Calculations on ordered MgMnSi0.75Ge0.25 in I4mm, tetragonal ([110] axis strained uniaxially by +0.5%) with DFT (r2SCAN) (remark: not the ground state; doubtful: the cells may be in different spin or electronic states, so their differences needn't come from the stated change) yield an atomic volume of 16.4 Å³/atom.
With optB88-vdW, we obtain for Ba2RuTlO6 in Fm-3m, cubic (remark: not the ground state) an atomic volume of 15.0 Å³/atom.
Calculations on CdThBr6 in C2/m, monoclinic with r²SCAN+D3(BJ) yield an atomic volume of 33.7 Å³/atom.
With PET-OMAD-S (machine-learned potential), we obtain for CdHg2Zn2Te5 in Imm2 an atomic volume of 31.8 Å³/atom.
Calculations on LuScTe2BrCl in Pmm2 (-1.5% biaxial strain in the (001) plane) with r²SCAN+D3(BJ) yield an atomic volume of 30.3 Å³/atom.
Calculations on Bi3S3O2 in I4/mmm, tetragonal ([100] axis strained uniaxially by -3%) with r²SCAN+D3(BJ) yield an atomic volume of 20.3 Å³/atom. When unstrained Bi3S3O2 (I4/mmm) is measured, the volume is 20.31 Å³/atom (diffraction).
Calculations on GaAlBP3 in P3m1, trigonal with PET-MAD-S 1.6 (machine-learned potential) yield an atomic volume of 17.4 Å³/atom.
With AM05, we obtain for Ni5GeAl in P4/mmm, tetragonal an atomic volume of 11.9 Å³/atom.
Calculations on MAX-phase Nb2GaC (biaxial ε∥ = +1.5%, (0001) plane) with hybrid DFT (HSE06) yield an atomic volume of 14.5 Å³/atom.
Calculations on ordered CdS0.75Te0.125Se0.125 in Pm, monoclinic with MACE-MPA-0 (machine-learned potential) yield an atomic volume of 27.9 Å³/atom.
Calculations on Hf2GaSb3 in P-4m2, tetragonal (at 1.5 GPa) with vdW-DF3-opt2 yield an atomic volume of 21.8 Å³/atom.
With DFT (PBEsol), we obtain for Pb2CdS2Se in Cm, monoclinic (biaxial ε∥ = +3%, (001) plane) an atomic volume of 26.3 Å³/atom.
With PET-MAD-S 1.6 (machine-learned potential), we obtain for RbKPdBr4 in Pmmm, orthorhombic (at 6 GPa) an atomic volume of 27.7 Å³/atom.
With PET-OMat-S (machine-learned potential), we obtain for LaAu2Ag2 in I4/mmm, tetragonal an atomic volume of 22.6 Å³/atom.
With PET-OMAD-S (machine-learned potential), we obtain for Ga3As2Sb in P3m1, trigonal an atomic volume of 24.6 Å³/atom.
With EAM (force field), we obtain for L12 Pt3Ag an atomic volume of 15.1 Å³/atom. In the lab, it shows a volume of 14.83 Å³/atom (diffraction).
With AM05, we obtain for dhcp Pd in P63/mmc an atomic volume of 14.4 Å³/atom. In experiments on Pd (Fm-3m), the volume is 14.71 Å³/atom (diffraction).
Calculations on ordered Sn0.3Si0.7 in I-4m2, tetragonal with HISS yield an atomic volume of 23.7 Å³/atom.
With hybrid DFT (HSE06), we obtain for SrMgSi4 in P6/mmm an atomic volume of 19.5 Å³/atom.
With hybrid DFT (HSE06), we obtain for ordered CdS0.5Te0.5 in R3m, rhombohedral an atomic volume of 30.2 Å³/atom.
Calculations on TiCoMo in Imma, orthorhombic with DFT (r2SCAN) yield an atomic volume of 14.3 Å³/atom.
Calculations on AcInTe2 in P21/m with MACE-MPA-0+D3(BJ) (machine-learned potential) yield an atomic volume of 32.1 Å³/atom.
Calculations on Ba2CdF6 in Immm with SevenNet-0 (machine-learned potential) yield an atomic volume of 18.3 Å³/atom.
With hybrid DFT (HSE06), we obtain for PtZnC4N4 in P42/mcm, tetragonal an atomic volume of 19.7 Å³/atom.
With vdW-DF-cx, we obtain for HfPdCuSi2 in I-4m2, tetragonal an atomic volume of 14.9 Å³/atom.
With DFT (LDA), we obtain for PSF3 in Pmn21, orthorhombic (at 0.5 GPa) an atomic volume of 15.7 Å³/atom.
Calculations on Mo2RuRh3Si2 in I4mm (-2.4% uniaxial strain along [110]) with DFT (r2SCAN) yield an atomic volume of 13.3 Å³/atom.
Calculations on NbVAu2 in P4/mmm, tetragonal (biaxial ε∥ = -1.5%, (110) plane) with DFT (PBEsol) yield an atomic volume of 15.7 Å³/atom.
Calculations on Zn2InN in P63/mmc, hexagonal with DFT (r2SCAN) yield an atomic volume of 15.3 Å³/atom.
Calculations on W2Ru3Ir3 in P-6m2, hexagonal with DFT (PBEsol) yield an atomic volume of 14.1 Å³/atom.
Calculations on ZrPtGa in P63/mmc with MS0 yield an atomic volume of 16.9 Å³/atom.
Calculations on half-Heusler NbRuSb in F-43m (-1.2% biaxial strain in the (001) plane) with DFT (r2SCAN) yield an atomic volume of 19.3 Å³/atom.